Computed values

According to evGW0@PBEsol, AlAuS2 in C2/c, #15 has a theoretical minimum vertical band gap of 1.877 eV. At the HSE level, Ti3Pd5 in P4/mmm (-1.6% biaxial strain in the (110) plane) shows a theoretical VBM–CBM gap of 0.00 eV. According to LDA, TiSn2Se6 in C2/m has an average DOS within approximately ±0.2 eV of the Fermi level of 0.302 states/eV per atom. According to r²SCAN, Ga2PAs in P3m1 (+2.25% shear strain between [11-20] and [1-100]) (remark: without LO-TO splitting) has a highest phonon wavenumber at q = 0 (without LO–TO splitting) of 380 cm-1. According to LDA, SiSn in P63mc, #186 (+1% (0001) biaxial strain) has a volume per atom of 27.1 Å³/atom. According to PBEsol+D3(BJ), Fr2H6Pd in Fm-3m, #225 (under 3 GPa) has a volume per atom of 16.6 Å³/atom. According to MACE-MPA-0 (machine-learned potential), LaNiSi in I41md, #109 has a softest optical mode frequency at q = 0 (negative if unstable) of 60.59 cm-1. At the HISS level, Cu2GaMg in P4/mmm, #123 (remark: without LO-TO splitting) shows a highest phonon wavenumber at q = 0 (without LO–TO splitting) of 293 cm-1. Measurements on O2Sn (tetragonal, P42/mnm) find a band gap of 3.6 eV. At the MS-PBEl level, anatase-type O2Sn shows a theoretical minimum vertical band gap of 2.218 eV. At the r²SCAN level, AsIrTi in P-62m, #189 shows a volume per atom of 15.2 Å³/atom. At the r²SCAN level, InPdRhZn in F-43m, #216 shows an average DOS within approximately ±0.2 eV of the Fermi level of 0.467 states/eV per atom and an average Fermi velocity of 5.596 10⁵ m/s. According to r²SCAN, CsLiSe in P42/mmc, #131 has an electron effective mass m* of 0.35 m₀. At the PBEsol+D3 level, SrAu2O4 in I41/a shows a theoretical VBM–CBM gap of 1.49 eV. According to MS-B86bl, NiCu4 in I4/m (on the lattice of PdCu4) has an average DOS within approximately ±0.2 eV of the Fermi level of 0.464 states/eV per atom. At the GGA-PBEsol level, B4N3P in Cm (-1.5% biaxial strain in the (001) plane) shows a volume per atom of 7.1 Å³/atom. At the AM05 level, Al2CuIr2Pt in C2, #5 shows a volume per atom of 13.7 Å³/atom. According to r²SCAN, CuHfNbTa in F-43m, #216 has a volumetric mass density of 12.43 g cm⁻³, an average nearest-neighbor distance ⟨dNN⟩ of 2.818 Å, a unit-cell edge length a of 6.508 Å and a ⟨dNN⟩ (Cu site, 8-fold coordination) of 2.818 Å. According to MACE-MPA-0 (machine-learned potential), Na2NbO4Tl in I-42m, #121 (remark: doubtful: it relaxed to a cell whose proportions differ from the given one's by over 8%) has an elastic constant C44 of 6.64 GPa, a VRH Poisson's ratio of 0.394, an aggregate compressional wave velocity VP of 2.718 km s⁻¹, a polycrystalline shear wave velocity of 1.137 km s⁻¹ and a Debye temperature (elastic) of 146.1 K. According to HSE, AgAlHfPd in F-43m, #216 has a bulk modulus B of 145 GPa. According to EAM (force field), A15 AuTa3 (-1% (001) biaxial strain) has an energy relative to the unstrained structure of 3.703 meV/atom and an average in-plane stress (σxx + σyy)/2 (tensile > 0) of -3.161 GPa. Experimentally, unstrained ZnTiO3 (R-3) has a band gap of 3.06 eV. At the DD-RSH-CAM level, LiNbO3-type ZnTiO3 in R3c (+1.6% uniaxial strain along [1-100]) shows a theoretical VBM–CBM gap of 5.80 eV. According to PBEsol+DMFT, NbSiV in P4/nmm, #129 has a largest persistent d-electron local moment in the paramagnet of 0.114 μ_B, a largest unscreened (instantaneous) d-shell local moment of 1.808 μ_B and a QP mass enhancement of 1.176. According to PBEsol+D3, Al2LaSi2 in P-3m1, #164 (+3% (0001) biaxial strain) has a volume per atom of 21.6 Å³/atom. At the r²SCAN level, Fr2PIBr4 in I4mm shows a theoretical VBM–CBM gap of 2.50 eV. In experiments on unstrained OSr (Fm-3m), the band gap is 5.7 eV. According to HSE, OSr in F-43m, #216 (at the lattice parameters of BaO) has a theoretical VBM–CBM gap of 3.35 eV. In experiments on unstrained As2Se3 (monoclinic, P21/c), the optical gap is 2.0 eV (single crystal, 10 K, direct-transition fit to absorption edge). At the HSE12 level, monoclinic As2Se3 in P21/c (+1.5% biaxial strain in the (010) plane) shows a theoretical VBM–CBM gap of 2.37 eV. According to vdW-DF2, BrCl2K in R-3m, #166 has a volume per atom of 30.1 Å³/atom. According to HSE, BaCdOPo in P63mc (+1.5% biaxial strain in the (10-10) plane) has a theoretical VBM–CBM gap of 1.36 eV. According to r²SCAN, AuO2Sb in P21/m, #11 has a static relative permittivity of 22.6. According to LDA, Al3Cu3MoNb in P4mm, #99 has an average DOS within approximately ±0.2 eV of the Fermi level of 0.658 states/eV per atom. According to r²SCAN, BiGa3P2 in P3m1, #156 (remark: doubtful; metallic, and in good metals electrons carry most of the heat; the lattice part leaves out scattering by electrons, so may be too high) has a c-axis lattice thermal conductivity at 300 K of 5.569 W/m-K. According to PET-OMat-S (machine-learned potential), MnCrB2 in Amm2 has a volume per atom of 8.3 Å³/atom.